Simulation summary

With DFT (LDA), we obtain for trigonal GaInSe2 (P-3m1) an atomic volume of 26 Å^3/atom.
With PET-OMat-S (machine-learned potential), we obtain for tetragonal SiGe2C5 (I-42m) an atomic volume of 10 Å^3/atom.
Calculations on HfTiN (Cmmm) with MACE-MPA-0 (machine-learned potential) yield an atomic volume of 14 Å^3/atom.
Calculations on In4Ga4Sb7As (Pm) with DFT-PBE yield an atomic volume of 32 Å^3/atom.
Measurements on Au (Fm-3m) find a volume of 16.96 Å³/atom (diffraction). Calculations on Au (Fm-3m) with PET-MAD-S 1.6 (machine-learned potential) yield an atomic volume of 18 Å^3/atom.
With DFT-r2SCAN, we obtain for trigonal AlScIn4As6 (P3m1) an atomic volume of 28 Å^3/atom.
With DFT (LDA), we obtain for wurtzite GeC (P63mc) an atomic volume of 12 Å^3/atom.
Calculations on TaNbMo2Ir4Si4 (Pm) with DFT-PBEsol yield an atomic volume of 14 Å^3/atom.
With DFT-r2SCAN, we obtain for tetragonal SnIn (I-4m2) an atomic volume of 27 Å^3/atom.
With DFT-PBE, we obtain for monoclinic In2PSb (Cm) an atomic volume of 31 Å^3/atom.
Calculations on monoclinic GaIn2Se2S (Cm) with PET-OMAD-S+D3(BJ) (machine-learned potential) yield an atomic volume of 25 Å^3/atom.
As measured, PtGe2 (Pnnm) has a volume of 17.39 Å³/atom (diffraction). With DFT-PBEsol, we obtain for orthorhombic PtGe2 (Pnnm) an atomic volume of 17 Å^3/atom.